Simulation summary

| Formula | Space group | Case | Functional | Remark | Result | observed |
|---|---|---|---|---|---|---|
| rock-salt nickel hydride(001) surface | - | film 9.2 angstroms in thickness | LDA | doubtful | density of states within about 0.2 eV of the Fermi energy 0.513 states/eV per atom | - |
| ordered Ta0.6Nb0.4C | No. 12 | neutral Nb monovacancy (VNb), supercell of 30 atoms | r²SCAN | - | mean outward relaxation of the nearest neighbours around the defect 0.039 Å; max. displacement of host atoms 0.135 Å | - |
| InAlP2 | R3m | (11-20) surface, 4.0 Å film | LDA | - | E_surf 0.74 J m⁻² | - |
| ferroelectric LiNbO3 | R3c | (11-20) surface, 5.2 Å film | HSE06@PBE | - | computed smallest valence-to-conduction band gap at the same k-point 5.311 eV | bulk LiNbO3 (R3c): smallest direct gap = 3.9 eV (single crystal, 298 K, direct transition) |
| Li2MgMn3O8 | No. 166 | - | PBE | - | V/N 10.1 A^3/atom | - |
| ilmenite sodium antimonate | - | - | r²SCAN | - | formation energy per atom -1.86 eV per atom | - |
| ordered MoS1.5Se0.5 | No. 156 | As atom occupying a S lattice site (AsS) (site 3 of 3), 1 of 12 replaced | GFN1-xTB (tight binding) | - | computed maximum gap around the Fermi energy 0.864 eV; computed occupied-unoccupied gap 0.000 eV | MoS1.5Se0.5 (alloy, P63/mmc): optical gap = 1.79 eV (1 layer, photoluminescence) |
| Mg2AsH | P4/mmm | - | PBEsol | - | unit-cell parameter a 4.215 Å; lattice parameter c 3.620 Å | - |
| Ba2N (dibarium nitride) | No. 166 | (11-20) slab, film 9.9 angstroms in thickness | r²SCAN | - | E_surf 0.33 J m⁻² | - |
| LaPt2GeSi | No. 129 | Ir atom occupying a Pt lattice site (IrPt) (4-fold site), doped with 25% iridium | PW91 | - | density of states within about 0.4 eV of the Fermi energy 0.497 states/eV per atom | - |
| BiSbSe2Te | No. 166 | - | TPSS | doubtful: it includes the strain energy of another functional's geometry | formation energy per atom -0.26 eV per atom | - |
| ordered Sn0.5Si0.25Ge0.25Se2 | - | 2D slab | LDA | doubtful: it includes the strain energy of another functional's geometry | formation energy per atom -0.20 eV per atom | - |
| RuNi2AgAl4 | No. 123 | neutral Ni on the Ag site (NiAg), supercell of 32 atoms | optB88-vdW | - | density of states within about 0.4 eV of the Fermi energy 0.443 states/eV per atom | - |
| HfTaS3Se | No. 156 | neutral S monovacancy (VS) (site 1 of 3), supercell of 24 atoms | PBE+D3(BJ) | - | mean outward relaxation of the nearest neighbours around the defect -0.052 Å; max. displacement of host atoms 0.079 Å | - |
| GaSe (gallium(II) selenide) | No. 194 | (11-20) slab, film 5.8 angstroms in thickness | PBE | - | E_surf 0.35 J m⁻² | - |
| BaSrF4 | P4/nmm | (100) surface, 4.2 Å film | PBEsol | - | VBM depth below vacuum 6.94 eV | - |
| ordered W0.5Mo0.5Si2 | No. 12 | - | PBEsol | - | shortest interatomic distance d_min 2.580 Å | - |
| ZrTiN | No. 65 | - | PBE | - | unit-cell parameter a 7.033 Å; length of lattice vector b 7.675 Å; lattice parameter c 3.177 Å | - |
| RuCuAl4 | No. 166 | neutral Al monovacancy (VAl) (10-fold site), supercell of 24 atoms | BLYP | - | density of states within about 0.4 eV of the Fermi energy 0.446 states/eV per atom | - |
| V4GaS8(001) surface | No. 216 | film 14.6 angstroms in thickness | PBE | - | E_surf 0.27 J m⁻² | - |
| Zr3WRu2Si3(010) surface | No. 38 | film 11.9 angstroms in thickness | BLYP | - | density of states within about 0.2 eV of the Fermi energy 0.642 states/eV per atom | - |
| TaNbC | No. 156 | neutral C monovacancy (VC), vs. pure elements, 27 atoms/cell | PET-MAD-S 1.6 (machine-learned potential) | - | energy of formation 2.68 eV | - |
| ordered Zn0.25Cd0.75SeO3 | No. 2 | - | PBEsol | - | V/N 13.0 A^3/atom | - |
| TiMoGe2Si2 | F222 | (110) surface, 6.3 Å film | LDA | - | work function φ 4.51 eV | - |